First-principles data

Stillinger-Weber (force field) run on ZnS in F-43m, on the lattice of ZnSe finished: VRH shear modulus G = 37.74 GPa, Young's modulus (Voigt–Reuss–Hill average) = 94.80 GPa, elastic constant C11 = 103.7 GPa, elastic constant C12 = 45.31 GPa, elastic constant C44 = 44.83 GPa; vs lab value: ZnS (F-43m): C44 46.1 GPa (at room temperature, on a single crystal); unstrained ZnS (F-43m): Young's modulus 74.5 GPa (Cleartran grade), C12 65.3 GPa (single crystal, 300 K); unstrained ZnS (cubic, F-43m): C11 107.9 GPa (single crystal, 298 K); unstrained ZnS (β, F-43m): shear modulus 31.2 GPa
MACE-MPA-0 (machine-learned potential) run on HgZn3Se2Te2 in No. 6 finished: VRH shear modulus G = 19.36 GPa, Young's modulus (Voigt–Reuss–Hill average) = 50.78 GPa, ν_VRH = 0.311, longitudinal sound speed in the polycrystalline material = 3.446 km/s, polycrystalline transverse sound velocity = 1.803 km/s, θD from elastic constants = 197.2 K
bond-order (force field) run on zincblende CdTe finished: VRH shear modulus G = 15.75 GPa, Young's modulus (Voigt–Reuss–Hill average) = 41.38 GPa, elastic constant C11 = 51.97 GPa, elastic constant C12 = 29.48 GPa, elastic constant C44 = 19.74 GPa; vs lab value: shear modulus 14.2 GPa, Young's modulus 38.4 GPa, C11 53.8 GPa (zinc blende, 298 K), C12 36.81 GPa (zincblende, 298 K), C44 20.18 GPa (single crystal, 300 K)
MACE-MPA-0 (machine-learned potential) run on LuAg2GaO4 in No. 2, P-1 order finished: VRH shear modulus G = 40.49 GPa, Young's modulus (Voigt–Reuss–Hill average) = 109.4 GPa, maximum zone-centre vibrational frequency of the computational cell = 595.5 cm^-1, total-energy difference E − E(ordered C2/m) = -8.626 meV per atom
SevenNet-0+D3(BJ) (machine-learned potential) run on CuNbO3 in No. 167 finished: VRH shear modulus G = 51.55 GPa, Young's modulus (Voigt–Reuss–Hill average) = 142.9 GPa, elastic constant C11 = 319.6 GPa, elastic constant C12 = 209.3 GPa, elastic constant C13 = 165.7 GPa, elastic constant C33 = 226.5 GPa
SevenNet-0 (machine-learned potential) run on Li2HfWO6 in No. 146 finished: VRH shear modulus G = 74.26 GPa, Young's modulus (Voigt–Reuss–Hill average) = 184.7 GPa, elastic constant C11 = 207.1 GPa, elastic constant C12 = 53.15 GPa, elastic constant C13 = 86.44 GPa, elastic constant C33 = 220.3 GPa
MACE-MPA-0 (machine-learned potential) run on PbSiGe2 in No. 115, on the lattice of SnSiGe2 finished: VRH shear modulus G = 18.05 GPa, Young's modulus (Voigt–Reuss–Hill average) = 49.50 GPa, elastic constant C11 = 88.47 GPa, elastic constant C12 = 45.13 GPa, elastic constant C13 = 57.63 GPa, elastic constant C33 = 80.80 GPa
WC run on NiO in No. 166 finished: VRH shear modulus G = 75.04 GPa, Young's modulus (Voigt–Reuss–Hill average) = 201.9 GPa, elastic constant C11 = 343.6 GPa, elastic constant C12 = 169.0 GPa, elastic constant C13 = 174.9 GPa, elastic constant C33 = 252.5 GPa; vs lab value: shear modulus 89.5 GPa (trigonal, single crystal, 300 K, Hill average from single-crystal constants, ultrasonic pulse), Young's modulus 231.9 GPa (single crystal, 298 K, Voigt-Reuss-Hill average of measured pseudocubic elastic constants)
GGA-PBE run on Pb2ZrTiO6 in No. 38 (remark: doubtful: the cell is unstable against strain in DFT) finished: VRH shear modulus G = 23.03 GPa, Young's modulus (Voigt–Reuss–Hill average) = 64.19 GPa, ν_VRH = 0.394, longitudinal sound speed in the polycrystalline material = 4.157 km/s, polycrystalline transverse sound velocity = 1.741 km/s, θD from elastic constants = 242.1 K; vs lab value: PbZr0.5Ti0.5O3 (alloy): shear modulus 30 GPa (ceramic, sample possibly porous)
SevenNet-l3i5 (machine-learned potential) run on Cd4TeSeS2 in No. 8 finished: VRH shear modulus G = 13.67 GPa, Young's modulus (Voigt–Reuss–Hill average) = 37.33 GPa, ν_VRH = 0.365, longitudinal sound speed in the polycrystalline material = 3.564 km/s, polycrystalline transverse sound velocity = 1.642 km/s, θD from elastic constants = 178.3 K
PBE+U run on cubic perovskite CsCaF3 in No. 221 finished: VRH shear modulus G = 26.81 GPa, Young's modulus (Voigt–Reuss–Hill average) = 67.66 GPa, elastic constant C11 = 92.91 GPa, elastic constant C12 = 24.57 GPa, elastic constant C44 = 22.78 GPa; vs lab value: shear modulus 30.6 GPa (Voigt average of measured elastic constants), C11 102 GPa, C12 25.3 GPa, C44 25.5 GPa
PET-OMat-S (machine-learned potential) run on Ga5AlAs6 in No. 156 finished: VRH shear modulus G = 38.91 GPa, Young's modulus (Voigt–Reuss–Hill average) = 96.10 GPa, elastic constant C11 = 118.7 GPa, elastic constant C12 = 35.20 GPa, elastic constant C13 = 27.47 GPa, elastic constant C33 = 125.9 GPa
PET-OMAD-S (machine-learned potential) run on Ga2AlPAs2 in No. 119 finished: VRH shear modulus G = 37.21 GPa, Young's modulus (Voigt–Reuss–Hill average) = 94.67 GPa, elastic constant C11 = 127.7 GPa, elastic constant C12 = 27.58 GPa, elastic constant C13 = 52.40 GPa, elastic constant C33 = 102.8 GPa
PET-OMat-S (machine-learned potential) run on V2CO in R-3m finished: VRH shear modulus G = 100.4 GPa, Young's modulus (Voigt–Reuss–Hill average) = 255.7 GPa, elastic constant C11 = 330.6 GPa, elastic constant C12 = 126.3 GPa, elastic constant C13 = 112.9 GPa, elastic constant C33 = 329.6 GPa
PET-OMat-S (machine-learned potential) run on Li2Eu in No. 227 finished: VRH shear modulus G = 5.42 GPa, Young's modulus (Voigt–Reuss–Hill average) = 14.62 GPa, elastic constant C11 = 22.04 GPa, elastic constant C12 = 13.21 GPa, elastic constant C44 = 6.22 GPa, ν_VRH = 0.349
PET-MAD-S 1.6+D3(BJ) (machine-learned potential) run on CuAlTe2 in No. 156 finished: VRH shear modulus G = 21.10 GPa, Young's modulus (Voigt–Reuss–Hill average) = 55.87 GPa, elastic constant C11 = 85.61 GPa, elastic constant C12 = 42.78 GPa, elastic constant C13 = 29.17 GPa, elastic constant C33 = 102.5 GPa